compound; symmetry; case; theory; result; expt.
Mg2Ga2Te2S3; P-3m1; -; perturbation theory (r2SCAN); optical dielectric constant (AMSET input) 6.5; -
Ca4Bi2O; I4/mmm; -; Meep, on r2SCAN+rVV10 with the gap of HSE06; "wire grid polarizer contrast ratio at 365 nm 31.0 dB; WGP transmission T (λ = 365 nm) 64 %"; -
monoclinic As2Se3; P21/c; -; r2SCAN+rVV10; "ρ_calc 4.91 g/cc; E_compound − E_competing phases -34 meV/atom; cohesive energy 2.98 eV/atom"; "density = 4.85 g/cm³ (monoclinic, single crystal, 293 K); As2Se3 (phase not stated): cohesive energy = 2.93 eV per atom (heats of formation)"
Pb3CdSe4; Pm-3m; -; r2SCAN+rVV10; "ρ_calc 7.95 g/cc; cohesive energy 3.30 eV/atom; DOS(E_F) 0.071 per eV per atom"; -
MgZnTeSe; P3m1; -; r2SCAN meta-GGA; total magnetic moment per atom 0.00 μ_B/atom; -
BaLu2Te4; Pnma; -; r2SCAN meta-GGA; r2SCAN electronic dielectric constant 7.55; -
PbZrO3; R-3; -; HSE06+D3; "theoretical minimum vertical gap between the valence and conduction bands 4.62 eV; ρ_calc 7.15 g/cc; E_compound − E_competing phases 91 meV/atom"; PbZrO3 (Pbam): density = 8.3 g/cm³
Ba3MoO6; Fm-3m; -; MPB, on r2SCAN with the gap of HSE06; minimum waveguide pitch (two guides, λ = 450 nm) 659 nm; -
AgCd2InS4; Cm; -; r2SCAN+rVV10; volume 24.6 Å3/atom; -
Mg2CdZnSe4; I-4; temperature: 300; r2SCAN meta-GGA; "lattice thermal conductivity along [001] at 300 K obtained by solving the BTE with r2SCAN force constants 6.88 W/(m K); r2SCAN gain in phonon thermal conductivity at 300 K with all elements monoisotopic 3.68 %"; -
BaAs2O6; P-31m; -; r2SCAN meta-GGA; total magnetic moment per atom 0.00 μ_B/atom; -
Bi6TaO12; R-3; -; r2SCAN+rVV10; "ρ_calc 9.44 g/cc; E_compound − E_competing phases 48 meV/atom; cohesive energy 4.68 eV/atom; DOS(E_F) 0.51 per eV per atom"; -
beta-MgMoO4; -; gap: G0W0, wavelength: 589, thickness: 500; G0W0@r2SCAN; theoretical G0W0 band gap used for the scissor correction of the spectrum 6.75 eV; band gap = 4.97 eV (single crystal, optical absorption edge)
LiCu2TaSe4; P-42m; -; ensemble Monte Carlo (on r2SCAN's valleys corrected by HSE06); "percentage fall in electron velocity from its maximum on doubling the field 17 %; maximum electron drift velocity 0.58 10⁷ cm/s; applied field needed to bring electrons to 90% of their highest drift velocity 110 kV/cm; MC-simulated electron mobility μ_n along the applied field 87 cm²/(V s); mean electron energy ⟨E⟩ (F = 100 kV/cm) 0.075 eV; mean electron velocity over the first 50 nm of travel (E = 100 kV/cm) 0.497 10⁷ cm/s"; -
SrZrO3; Pnma; -; r2SCAN meta-GGA; highest principal lattice thermal conductivity (LTC) at 600 K from an r2SCAN phonon BTE calculation 2.23 W/(m K); -
YPaTe4; R-3m; -; r2SCANh; total magnetic moment per atom 0.00 μ_B/atom; -
SrB2S4; P21/c; -; r2SCAN meta-GGA; highest principal lattice thermal conductivity (LTC) at 300 K from an r2SCAN phonon BTE calculation 2.89 W/(m K); -
Rb2BaOsO6; R-3; -; r2SCAN meta-GGA; "shear elastic modulus 21 GPa; elastic modulus 56 GPa"; -
YAl3Ge3; R-3; (11-23) surface; r2SCAN meta-GGA; work function φ 3.91 eV; -
TiOSe; P213; -; r2SCAN meta-GGA; B_0 141 GPa; -
MgNi4O8; R3m; -; r2SCAN+U; E_form -1.13 eV/atom; -
gamma-Ca2SiO4; -; -; r2SCAN meta-GGA; "r2SCAN lattice thermal conductivity κ_L in the b direction at 300 K from the phonon Boltzmann equation 8.11 W/(m K); lattice thermal conductivity along [001] at 300 K obtained by solving the BTE with r2SCAN force constants 8.93 W/(m K); thermal-conductivity-weighted median phonon mean free path at 300 K from r2SCAN BTE calculations 30.8 nm; Tr(κ_L)/3 of the isotopically pure material at 300 K (BTE, r2SCAN functional) 7.55 W/(m K); relative weight of four-phonon processes in the scattering of heat-conducting phonons at 300 K (r2SCAN Boltzmann transport) 4.2 %; lattice thermal conductivity along the most conductive direction at 300 K (r2SCAN) 8.93 W/(m K)"; -
Sc4AsS4; I4/m; -; r2SCAN meta-GGA; "shear elastic modulus 53 GPa; elastic modulus 131 GPa"; -
BaSn3O4; P-62c; -; r2SCAN meta-GGA; "ρ_calc 5.92 g/cc; cohesive energy 4.72 eV/atom"; -